cubic BAs [F-43m] by HSE06 hybrid DFT => calculated minimum direct band gap 4.181 eV [measured: smallest direct gap 4.12 eV (zinc blende, 300 K, spectroscopic ellipsometry)]
RuNiSi2 [No. 123] by r2SCAN meta-GGA (remark: without LO-TO splitting) => ω_max(Γ) 453 1/cm
YTaO4 [I41/amd] by GGA-PBEsol => formation energy -3.22 eV atom⁻¹ [measured: YTaO4 (M' monoclinic, P2/c): formation enthalpy -2067 kJ/mol (powder, 298 K, oxide melt solution calorimetry with literature oxide enthalpies)]
In2AlP2As [No. 156] by GGA-PBEsol => stiffness matrix element C13 38.39 GPa, stiffness matrix element C33 129.8 GPa, stiffness matrix element C44 29.98 GPa, Poisson's ratio (Voigt–Reuss–Hill average) 0.287, empirically estimated Vickers hardness 5.170 GPa, longitudinal sound speed in the polycrystalline material 5.072 km/s